Computed values

HfSi7 (Fm-3m)
functional: r²SCAN
density of states N(E) averaged over approximately EF ± 0.2 eV: 0.350 states/eV per atom

BiNa2Cs (R-3m)
functional: GGA-PBEsol
G_VRH: 7.97 GPa
Hill Young's modulus EH: 18.66 GPa
elastic modulus C11: 37.47 GPa
elastic modulus C12: 9.17 GPa
elastic modulus C13: 2.68 GPa
elastic modulus C33: 7.44 GPa

AgLiO (Cmmm)
functional: HISS
G_VRH: 41.61 GPa
Hill Young's modulus EH: 107.4 GPa
maximum zone-centre vibrational frequency of the computational cell: 627.3 cm-1
Voigt-Reuss-Hill Poisson ratio ν_VRH: 0.290
longitudinal wave velocity of the polycrystalline aggregate: 4.860 km/s
transverse wave speed cT in a polycrystalline solid: 2.643 km/s

Al2Ga3N4P (R3m), (10-10) plane strained biaxially by -0.5%
functional: v2-sregTM
density of states N(E) averaged over approximately EF ± 0.2 eV: 0.070 states/eV per atom

CdPbAs2 (I-42d)
functional: GGA-PBEsol
E_f: 0.07 eV per atom

InAu2Zr (Pmmm)
functional: r²SCAN
remark: doubtful
avg. Fermi velocity vF: 6.394 10⁵ m/s

BaY (Cmmm)
functional: HSE
theoretical band gap: 0.00 eV

Ni2HfZrGe4 (P4mm)
functional: r2SCAN+rVV10
atomic volume: 15.8 Å3/atom

HgLiRbTe2 (I-4m2)
functional: GGA-PBEsol
atomic volume: 31.1 Å3/atom

Rb2PdH6 (Fm-3m), +1.6% uniaxial strain along [110], other dimensions held
functional: r²SCAN
theoretical minimum direct band gap: 3.857 eV

Mg3GeS4 (I-42m)
functional: GGA-PBEsol
E_f: -1.03 eV per atom

Cu2NaKSe2 (P-3m1), (0001) plane strained biaxially by -3%
functional: r²SCAN
atomic volume: 21.0 Å3/atom

SnCa8GeP2 (I4/mmm), under 3 GPa
functional: GGA-PBEsol
density of states N(E) averaged over approximately EF ± 0.4 eV: 0.377 states/eV per atom

TlCsSe (C2/m)
functional: GGA-PBEsol
atomic volume: 39.9 Å3/atom

BiAu2Ni3 (P-6m2)
functional: GGA-PBEsol
incompressibility: 138 GPa

GaZnY (P6_3mc), under 12 GPa
functional: MS2
density of states N(E) averaged over approximately EF ± 0.2 eV: 0.164 states/eV per atom

Pb3Hf2TiO9 (P3m1)
functional: r²SCAN
E_f: -2.68 eV per atom

Co2AgSi2 (P4/mbm)
functional: GGA-PBEsol
atomic volume: 11.8 Å3/atom

Cs2Ni2CoS4 (Fmmm)
functional: HSE
calculated density: 4.162 g/cc
⟨dNN⟩: 2.498 angstrom
lattice constant a: 5.922 angstrom
unit-cell edge length b: 10.05 angstrom
unit-cell parameter c: 15.30 angstrom
mean interatomic distance between nickel and its 4 nearest neighbouring atoms: 2.216 angstrom

Al2In2PSb3 (R3m), lattice fixed to that of In2Ga2PSb3
functional: HSE
theoretical minimum direct band gap: 0.348 eV

γ-CuTi-type TiAg
functional: GGA-PBEsol
atomic volume: 16.6 Å3/atom
experiment: TiAg (P4/mmm): volume 17.17 Å³/atom (diffraction)

HgCdMgS3 (Imm2)
functional: r²SCAN
static dielectric constant κ: 11.3

Ge (Cmcm)
functional: PET-OMAD-S (machine-learned potential)
atomic volume: 24.7 Å3/atom
experiment: Ge (Fd-3m): volume 22.64 Å³/atom (298 K, diffraction)

K4Na2Li2TeSe3 (Fmm2)
functional: PET-OMat-S (machine-learned potential)
atomic volume: 29.1 Å3/atom